At the MACE-MPA-0+D3(BJ) (machine-learned potential) level, tetragonal SrCaPCl (P4/mmm) shows a Hill shear modulus of 30.27 GPa, a Hill-averaged Young's modulus of 74.74 GPa, an elastic constant C11 of 76.51 GPa, an elastic constant C12 of 30.59 GPa, an elastic constant C13 of 16.24 GPa and an elastic constant C33 of 154.6 GPa.

According to PBE+D3, I substituting for Te (next to 3 Ga) in In3GaTe2Se2 (P3m1) (1 in 8) (remark: doubtful) has a net spin magnetisation per cell of 0.356 μB and a largest atomic spin magnetic moment of 0.022 μB.

According to SevenNet-0 (machine-learned potential), a Si dopant on an As site (Si(As)) in hexagonal Rb3As (P63/mmc) (sublattice concentration 1/6) has a ΔE_sub of 2.18 eV.

At the r2SCAN meta-GGA level, hexagonal BaS(11-20) (P63/mmc) (10.9 Å thin film) shows an EA of 1.95 eV. Experiment gives BaS (cubic, Fm-3m) an electron affinity of 0.84 eV (800 K).

At the r2SCAN meta-GGA level, hexagonal AlZr(11-20) (P-6m2) (7.7 Å thin film) (remark: doubtful: it includes the strain energy of another functional's geometry) shows a γ_surf of 1.31 J/m².

According to DFT (PBEsol), monoclinic ordered Cd0.25Mg0.5Zn0.25O (Pm) has an average distance from Zn to its 4 nearest neighbors of 2.011 Å and an average distance from Mg to its 4 nearest neighbors of 1.979 Å.

According to DFT (PBE), a (001) slab of reidite (ZrSiO4) (5.2 Å thin film) has a valence band maximum below the vacuum level of 7.49 eV.

According to r2SCAN+D3(BJ), tetragonal PbF4 (I4/mmm) has an a-axis length of 4.285 Å, a volumetric mass density of 6.534 g/cm3, a mean nearest-neighbour distance of 2.039 Å and a mean interlayer distance of 3.920 Å. When it is measured, a = 4.254 Å (powder, Guinier-de Wolff X-ray diffraction) and the density is 6.7 g/cm³.

At the TPSS level, monoclinic Sn2PbGe3Si4 (Pm) (remark: doubtful: it includes the strain energy of another functional's geometry) shows an alloy formation enthalpy from the Cm parent compounds Sn3Ge3Si4 and Pb3Ge3Si4 of -0.301 meV/atom.

At the DFT (PBE) level, rhombohedral CoCu3Al2(11-20) (R-3m) (3.9 Å thin film) (remark: doubtful) shows a near-EF spin polarization of -44.45 %.

At the revPBE level, rhombohedral NiAl (R-3m) shows an electronic density of states near the Fermi level (within about 0.4 eV) of 0.446 states/eV per atom.

At the DFT-LDA level, a neutral As vacancy (site 5 of 5) in Ga4AlAs5 (Cm) (30-atom cell) shows an average outward displacement of the defect's nearest neighbors of -0.295 Å and a maximum host-atom displacement of 0.536 Å.

At the DFT (PBE) level, neutral antisite In on the Ga sublattice (In(Ga)) in rhombohedral ScIn2GaO6 (R3) (40-atom supercell, referenced to the pure elements) (remark: doubtful: it includes the strain energy of another functional's geometry) shows a formation enthalpy of 1.10 eV.

At the DFT (PBEsol) level, tetragonal NaLiSrGeS4 (I-4) shows a bulk modulus of 40 GPa.

At the PBE+D3 level, the (100) surface of Na5Cl3Br2 (C2/m) (9.1 Å film) (remark: doubtful: it includes the strain energy of another functional's geometry) shows a γ_surf of 0.36 J/m².

According to MACE-MPA-0 (machine-learned potential), a Ga dopant on a Si site (Ga(Si)) in rhombohedral ZnSiO3 (R32) (sublattice concentration 1/8) has a ΔE_sub of 2.37 eV.

At the PBEsol+D3(BJ) level, orthorhombic MgAl2S4 (Pnma) (remark: doubtful: it includes the strain energy of another functional's geometry) shows a ΔHf of -1.35 eV atom⁻¹.

At the r2SCAN+D3(BJ) level, a two-dimensional structure of hexagonal ZnIn2S4 (P63mc) (1L) shows a cleaving energy of 0.56 J/m².

According to PET-OMat-S+D3(BJ) (machine-learned potential), a two-dimensional structure of α-PtO2 (P63mc) (2L) has a cleaving energy of 0.49 J/m².

At the rev-vdW-DF2 level, rhombohedral Ge2ScBiSb2Te8 (R3m) shows a ΔHf of -0.31 eV atom⁻¹.

According to DFT (PBE), orthorhombic MgBe2B2O6 (Pnnm) (remark: doubtful: it includes the strain energy of another functional's geometry) has a ΔHf of -2.31 eV atom⁻¹.

According to r2SCAN meta-GGA, monoclinic AlB2N3(010) (Cc) (4.0 Å thin film) has a mean nearest-neighbour distance of 1.471 Å, a vertical distance between the film's topmost and bottommost nuclei of 3.790 Å and a minimum interatomic distance of 1.339 Å.

At the DFT (PBEsol) level, hexagonal ordered Ta0.5Nb0.5N(11-20) (P-6m2) (5.9 Å thin film) shows a mean nearest-neighbour distance of 2.098 Å, a vertical distance between the film's topmost and bottommost nuclei of 4.206 Å and a minimum interatomic distance of 2.032 Å.

At the r2SCAN meta-GGA level, an Au dopant on a Pd site (Au(Pd)) in tetragonal RuPd2NiGe2 (P-4m2) (sublattice concentration 1/8) (remark: doubtful) shows an electronic density of states near the Fermi level (within about 0.4 eV) of 0.629 states/eV per atom.

According to DFT (PBE), cubic ordered LiZn0.75Cd0.25P (P-43m) has a bulk modulus of 61 GPa.

According to DFT (PBEsol), a neutral Ba vacancy defect (Vac(Ba)) in tetragonal BaTi2Sb2S (P4/mmm) (24-atom supercell, referenced to the pure elements) has a formation enthalpy of 2.96 eV.

At the HSE06@PBE level, a sheet of InGaSe2 (Cm) (1 layer) (remark: doubtful) shows a valence band maximum below the vacuum level of 6.36 eV.

According to MACE-MPA-0 (machine-learned potential), monoclinic AgPS3(110) (C2/m) (17.0 Å thin film) has a γ_surf of 0.04 J/m².

At the MACE-MPA-0 (machine-learned potential) level, a B dopant on a Si site (B(Si)) (next to 3 Si and 1 Sn) in rhombohedral ordered Sn0.25Si0.75 (R3m) (sublattice concentration 1/21) shows a ΔE_sub of 1.07 eV.

At the DFT (PBE) level, rhombohedral Pb2CGe(11-20) (R3m) (8.1 Å thin film) (remark: doubtful: it includes the strain energy of another functional's geometry) shows a γ_surf of -0.17 J/m².

At the HSE06@PBE level, cubic SnOS(001) (P213) (8.6 Å thin film) shows a valence band maximum below the vacuum level of 6.69 eV.

According to DFT (PBEsol), a neutral S vacancy defect (Vac(S)) (next to 1 Cd and 3 Hg) in trigonal ordered Cd0.5Hg0.25Zn0.25S (P3m1) (32-atom supercell) has an average outward displacement of the defect's nearest neighbors of -0.267 Å and a maximum host-atom displacement of 0.565 Å.